According to GGA-PBEsol, Fe$_{3}$Pt (space group P4/mmm, tetragonal) (remark: without LO-TO splitting) has a highest zone-center phonon of 281 cm⁻¹.
According to PBEsol+D3, Al$_{2}$PSb (space group P3m1, trigonal) (remark: without LO-TO splitting) has a highest zone-center phonon of 423 cm⁻¹.
At the PET-OMat-S (machine-learned potential) level, a free-standing 2D crystal of Sb$_{2}$Te$_{3}$ (-2% biaxial strain in its plane) (remark: without LO-TO splitting) shows a highest zone-center phonon of 179 cm⁻¹.
At the GGA-PBE level, TiBaTe$_{2}$H$_{2}$ (space group Pmm2, orthorhombic) (+0.75% biaxial strain in the (100) plane) (remark: without LO-TO splitting) shows a highest zone-center phonon of 1280 cm⁻¹.
According to r²SCAN, Ti$_{2}$ZrPb$_{3}$O$_{9}$ (space group Cm, monoclinic) (remark: without LO-TO splitting) has a highest zone-center phonon of 808 cm⁻¹.
According to GGA-PBEsol, alpha-Si$_{3}$N$_{4}$ (space group P31c, trigonal) (-2.4% biaxial strain in the (0001) plane) (remark: without LO-TO splitting) has a highest zone-center phonon of 1055 cm⁻¹. Experimentally, unstrained Si3N4 (P31c) has a highest zone-centre phonon of 1034 cm⁻¹ (powder, Raman spectroscopy at room temperature).
At the PET-MAD-S 1.6 (machine-learned potential) level, Mo$_{2}$TaN$_{3}$ (space group P6$_{3}$/mmc, hexagonal) (remark: without LO-TO splitting) shows a highest zone-center phonon of 528 cm⁻¹.
At the r2SCAN+D4 level, rock-salt NaBr (remark: without LO-TO splitting) shows a highest zone-center phonon of 135 cm⁻¹. Experiment gives NaBr (Fm-3m) a highest zone-centre phonon of 135 cm⁻¹ (film, far-infrared transmission).
According to GGA-PBEsol, Al$_{2}$ScN$_{3}$ (space group P3m1, trigonal) (remark: without LO-TO splitting) has a highest zone-center phonon of 765 cm⁻¹.
At the SevenNet-l3i5 (machine-learned potential) level, a free-standing 2D crystal of InOCl (-1.2% biaxial strain in its plane) (remark: without LO-TO splitting) shows a highest zone-center phonon of 598 cm⁻¹.
At the PET-MAD-S 1.6 (machine-learned potential) level, Zr$_{4}$S$_{4}$SeTe$_{3}$ (space group R3m, rhombohedral) (remark: without LO-TO splitting) shows a highest zone-center phonon of 313 cm⁻¹.
At the GGA-PBEsol level, NbVC$_{2}$ (space group P-6m2, hexagonal) (-2% biaxial strain in the (0001) plane) (remark: without LO-TO splitting) shows a highest zone-center phonon of 687 cm⁻¹.